MoNi14Ge (P4/mmm) by DFT (PBEsol) => cell length a 4.979 Å, c lattice constant 6.961 Å
C40 TaSi₂ (P6₄22), Na-on-Si substitution, 5.56% Na substitution by r2SCAN meta-GGA => cell length a 4.804 Å, c lattice constant 6.623 Å, mean dopant–neighbour distance over the 14 closest atoms 2.884 Å, volumetric strain based on volume per atom 2.094 %
Ba2AgIn2 (C2/m), Tl substituting for In (3-fold site), 1 in 12 by r2SCAN meta-GGA => cell length a 12.91 Å, cell parameter along the b axis 5.295 Å, c lattice constant 10.33 Å, mean dopant–neighbour distance over the 3 closest atoms 3.010 Å, volumetric strain based on volume per atom 0.217 %
Zr8N3O2 (C2/m) by r2SCAN meta-GGA => cell length a 10.49 Å, cell parameter along the b axis 6.534 Å, c lattice constant 5.626 Å, density ρ 6.923 g/cm3, mean nearest-neighbour (NN) spacing 2.265 Å, lattice angle β of the conventional cell 90.72 degrees
Li₄SeO₅ (C2/c) by HSE06 hybrid DFT => cell length a 8.701 Å, cell parameter along the b axis 5.733 Å, c lattice constant 7.814 Å, density ρ 3.214 g/cm3, mean nearest-neighbour (NN) spacing 1.813 Å, lattice angle β of the conventional cell 98.16 degrees
In17BiAs18 (R3m) by r2SCAN meta-GGA => cell length a 13.01 Å, c lattice constant 21.36 Å
LaOBr (P4/nmm) by r2SCAN meta-GGA => cell length a 4.138 Å, c lattice constant 7.639 Å, density ρ 5.961 g/cm3, mean nearest-neighbour (NN) spacing 2.695 Å, shortest interatomic contact 2.392 Å [experiment: a = 4.14, c = 7.36 Å (PbFCl type), density 6.11 g/cm³ (PbFCl type, X-ray density from lattice constants, X-ray diffraction)]
WHfSi (Pnma), Ge-on-Si substitution, on 1 of 8 sublattice sites by r2SCAN meta-GGA => cell length a 6.909 Å, cell parameter along the b axis 3.510 Å, c lattice constant 8.171 Å, mean dopant–neighbour distance over the 9 closest atoms 2.706 Å, volumetric strain based on volume per atom 0.475 %
Y₂CI₂ (P-3m1) by HSE06+D3 => cell length a 3.840 Å, c lattice constant 10.64 Å, density ρ 5.422 g/cm3, mean nearest-neighbour (NN) spacing 2.778 Å, mean interlayer d-spacing 10.64 Å [experiment: a = 3.922, c = 10.404 Å]
wurtzstannite SnZnCu₂S₄, Pb-on-Sn substitution, on 1 of 4 sublattice sites by r2SCAN meta-GGA => cell length a 7.639 Å, cell parameter along the b axis 6.638 Å, c lattice constant 6.324 Å, mean dopant–neighbour distance over the 4 closest atoms 2.576 Å, volumetric strain based on volume per atom 1.085 %
Au3Sb2 (P21/c) by DFT (PBEsol) => cell length a 4.242 Å, cell parameter along the b axis 8.327 Å, c lattice constant 6.873 Å
Zr₃Se₂ (I4/mmm), C-on-Se substitution, 6.25% C substitution by r2SCAN meta-GGA => cell length a 3.610 Å, c lattice constant 16.86 Å, mean dopant–neighbour distance over the 5 closest atoms 2.326 Å, volumetric strain based on volume per atom -1.749 %